Computed values

carborundum [R-3m], (11-20) surface, 6.2 Å thick film | DFT (LDA) | calculated Eg 0.00 eV; vs observed: bulk SiC (6H, P63mc): band gap 3.05 eV (approximate)
AlGaO3 [R-3], (0001) surface, 17.9 Å thick film | DFT (r2SCAN) | calculated Eg 4.22 eV; vs observed: AlGaO3 (alloy, R-3c): band gap 6.45 eV (film, XPS energy-loss onset)